At the LDA level, URe2 [P63/mmc] shows a DOS within ~0.4 eV of E_F of 1.756 states/eV per atom.
According to HSE06, the point defect Se_{S} (4-fold site) in MgS2O7 [No. 2] (site fraction 1/8) has a length of lattice vector a of 4.971 Å, a lattice parameter b of 6.977 Å, a c-axis length of 8.418 Å, a mean distance between the dopant and its 4 nearest neighbours of 1.645 Å and a volume change per atom of 1.808 %.
According to mBEEF, the point defect Mg_{Sc} in ScO2 [No. 12] (site fraction 1/8) has a theoretical largest gap near E_F of 3.957 eV and a theoretical gap between the highest occupied and lowest unoccupied levels of 0.000 eV.
According to HSEsol, a neutral Ti interstitial in TiTe [P4/nmm] (32-atom cell) has a DOS within ~0.4 eV of E_F of 0.518 states/eV per atom.
At the PET-OMAD-S (machine-learned potential) level, Sn4AgSe5 [No. 87] (remark: without LO-TO splitting) shows a highest Γ-point phonon frequency of 133 cm-1.
At the PBEsol level, the point defect Cd_{In} in InScY2N4 [No. 12] (site fraction 1/4) shows a theoretical largest gap near E_F of 0.928 eV and a theoretical gap between the highest occupied and lowest unoccupied levels of 0.000 eV.
According to rev-vdW-DF2, the (110) surface of Ni3Sr2 [No. 64] (6.7 Å thin film) has a DOS within ~0.4 eV of E_F of 1.185 states/eV per atom.
At the vdW-DF-C09 level, the (110) surface of Y2ZnAl [Fm-3m] (10.0 Å film) (remark: doubtful: it includes the strain energy of another functional's geometry) shows a surface energy per unit area of 1.5 J m-2.
According to HSE12, NiCo3Ti2 [No. 166] (remark: doubtful: the cells may be in different spin or electronic states, so their differences needn't come from the stated change) has a DOS within ~0.4 eV of E_F of 0.744 states/eV per atom.
According to PET-OMAD-S (machine-learned potential), Ca3Ag2Al7 [R-3m] has a cell volume per atom of 20 Å³ per atom. Experiment gives it a volume of 20.31 Å³/atom (diffraction).
At the PBEsol level, the point defect Pd_{Si} (next to 4 Hf and 4 Si) in HfSi2 [No. 15] (site fraction 1/20) shows a substitution energy of -0.4 eV.
At the r2SCAN+rVV10 level, ZrSnSe4 [Imm2] shows a length of lattice vector a of 3.801 Å, a lattice parameter b of 5.611 Å, a c-axis length of 14.91 Å, a volumetric mass density of 5.492 g/cc, an avg. NN distance r_NN of 2.592 Å and an average interlayer spacing of 7.453 Å.
According to mBEEF, the point defect Ag_{Ca} in kutnohorite MnCaC2O6 (site fraction 1/4) has a total spin moment per cell of 19 Bohr magnetons and a highest spin magnetic moment among all atomic sites of 4.580 Bohr magnetons.
According to r2SCAN+D3(BJ), the neutral point defect V_{K} in PdK2F4 [No. 123] (28-atom cell, μ_i = μ_i(pure element)) (remark: doubtful: it includes the strain energy of another functional's geometry) has a formation energy E_f of 5.0 eV.
According to PBEsol+DMFT, Cu7LaO12 [No. 204] has a largest long-lived d-shell local moment in the paramagnetic state of 0.158 Bohr magnetons and a largest instantaneous d-shell magnetic moment of 0.984 Bohr magnetons.
According to PBEsol, the point defect Mn_{Mg} in Sn2Mg [No. 155] (site fraction 1/8) has a near-E_F spin polarization of -3.64 %, a total spin moment per cell of 3.494 Bohr magnetons and a highest spin magnetic moment among all atomic sites of 3.680 Bohr magnetons.